DFT (PBEsol) gives wurtzite Si0.5Ge0.5 a min. optical phonon freq. at Γ (imag. as negative) of 69.17 cm⁻¹.
rSCAN gives AuSn4 in Ccce a density of electronic states g(E) within roughly 0.2 eV on either side of the Fermi level of 0.375 states/eV per atom.
DFT (PBEsol) predicts that fcc K has an atomic volume of 70.9 Å^3/atom. As measured, K (Im-3m) has a volume of 75.62 Å³/atom (diffraction).
MACE-MPA-0 (machine-learned potential) gives Pb2ScTaO6 in Amm2 (remark: without LO-TO splitting) a top zone-centre optical mode of 710 cm⁻¹. Experimentally, Pb2ScTaO6 (Fm-3m) has a highest zone-centre phonon of 830 cm⁻¹ (Raman scattering).